Calculations on Li3Pt2Cu3Au4 in P4/mmm with r²SCAN yield an enthalpy of formation of -0.35 eV atom⁻¹.

With r²SCAN, we obtain for NaLiSiO3 in Pna21 an enthalpy of formation of -2.62 eV atom⁻¹.

Calculations on H1 I1 Mg1 S1 in No. 186 with r²SCAN+rVV10 yield an enthalpy of formation of -0.94 eV atom⁻¹.

Calculations on Ni5Be3 in P4/mmm with GGA-PBEsol yield an enthalpy of formation of -0.36 eV atom⁻¹.

With r²SCAN, we obtain for Ge1 La2 Mn2 O7 in No. 113 an enthalpy of formation of -2.69 eV atom⁻¹.

Calculations on Li2 Ni3 O5 in No. 12 with r²SCAN yield an enthalpy of formation of -1.48 eV atom⁻¹.

Calculations on Br2 F2 K2 Pd1 in No. 25 with r²SCAN+rVV10 yield an enthalpy of formation of -1.83 eV atom⁻¹.

Calculations on Ni4AlSi in Pmn21 with r²SCAN yield an enthalpy of formation of -0.52 eV atom⁻¹.

With r²SCAN+rVV10, we obtain for Al3 Te5 Tl1 in No. 4 an enthalpy of formation of -0.49 eV atom⁻¹.

Calculations on KInZr2O6 in R-3 with r²SCAN+rVV10 yield an enthalpy of formation of -2.88 eV atom⁻¹.

Calculations on Cs10Fe2O3Se5 in P-3m1 with r²SCAN+rVV10 yield an enthalpy of formation of -1.43 eV atom⁻¹.

With r²SCAN, we obtain for ZrTc2Sn in Fm-3m an enthalpy of formation of -0.24 eV atom⁻¹.

With GGA-PBE, we obtain for I6 Sr2 V1 in No. 148 an enthalpy of formation of -1.28 eV atom⁻¹.

Calculations on Ag5 As1 I2 Se4 in No. 38 with r²SCAN+rVV10 yield an enthalpy of formation of -0.14 eV atom⁻¹.

With r²SCAN, we obtain for Li1 Si1 in No. 88 an enthalpy of formation of -0.21 eV atom⁻¹. As measured, Li1 Si1 (I41/a) has a formation enthalpy of -0.19 eV per atom (at 298 K, from hydrogen sorption equilibria).

Calculations on Li4 S4 Zr1 in No. 12 with r²SCAN yield an enthalpy of formation of -1.62 eV atom⁻¹.